In experiments on LaAlSi2 (P-3m1), the volume is 21.80 Å³/atom (diffraction). Within PBEsol, LaAlSi2 in P-3m1 is found to have a volume of 21.1 Å³/atom.
Within HSEsol, Ca<sub>4</sub>Bi<sub>2</sub>O in I4/mmm is found to have a volume of 25.7 Å³/atom.
Within r2SCAN-L, Zr<sub>2</sub>Si<sub>2</sub>TeSe in P4mm is found to have a formation energy of -0.97 eV/atom.
RuCuTi<sub>2</sub> in Fm-3m was studied in PBEsol, where its computed band gap equals 0.00 eV.
FeCo<sub>2</sub>PdN in P4/mmm was studied in MACE-MPA-0 (machine-learned potential), where its elastic constant C44 equals 95.64 GPa, its Poisson's ratio (Hill average) equals 0.291, its longitudinal speed of sound in a polycrystal equals 5.812 km/s, its transverse speed of sound in a polycrystal equals 3.156 km/s and its elastic Debye temperature equals 473.9 K.
Within HSE06, Zn<sub>3</sub>Cd<sub>2</sub>In<sub>2</sub>S<sub>8</sub> in F222 (-2.4% biaxial strain in the (001) plane) is found to have a computed band gap of 2.32 eV.
MnPtNi<sub>2</sub>N in P4/mmm was studied in MACE-MPA-0 (machine-learned potential), where its elastic constant C44 equals 81.17 GPa, its Poisson's ratio (Hill average) equals 0.314, its longitudinal speed of sound in a polycrystal equals 5.301 km/s, its transverse speed of sound in a polycrystal equals 2.763 km/s and its elastic Debye temperature equals 410.0 K.
BaO (barium oxide) in P6<sub>3</sub>/mmc was studied in LDA, where its energy relative to the P63mc structure equals -46.20 meV/atom.
Measurements on unstrained HfS2 (1T, P-3m1) find a highest zone-centre phonon of 340.2 cm⁻¹ (300 K, Raman scattering). Within r2SCAN+D3(BJ), CdI2-type hafnium disulfide (-0.75% biaxial strain in the (0001) plane) (remark: without LO-TO splitting) is found to have a highest zone-center phonon frequency of 343 cm-1.
Sc<sub>3</sub>RuAg<sub>2</sub> in P4/mmm (+2% uniaxial strain along [001], other dimensions held) was studied in HSE06, where its lowest optical phonon at the zone centre (negative if imaginary) equals 74.61 cm⁻¹.
BaTlSb in Cmc2<sub>1</sub> was studied in PBEsol, where its computed band gap equals 0.77 eV.
Mg2Cd3S3Se2 in R3m was studied in HSE06, where its lowest optical phonon at the zone centre (negative if imaginary) equals 28.91 cm⁻¹.
SrZrSi<sub>2</sub>O<sub>7</sub> in C2 (+1% biaxial strain in the (001) plane) was studied in PBEsol, where its computed band gap equals 4.69 eV.
Within r²SCAN, BaSrBi<sub>2</sub>O<sub>2</sub>Te<sub>3</sub> in Cm is found to have a volume of 29.9 Å³/atom.
NaInTiF<sub>6</sub> in P312 was studied in HISS, where its elastic constant C33 equals 24.20 GPa, its elastic constant C44 equals 6.76 GPa, its Poisson's ratio (Hill average) equals 0.353, its longitudinal speed of sound in a polycrystal equals 3.210 km/s, its transverse speed of sound in a polycrystal equals 1.530 km/s and its elastic Debye temperature equals 195.8 K.
Within HSE03, InGa3P2Bi2 in Pm is found to have a computed band gap of 0.00 eV.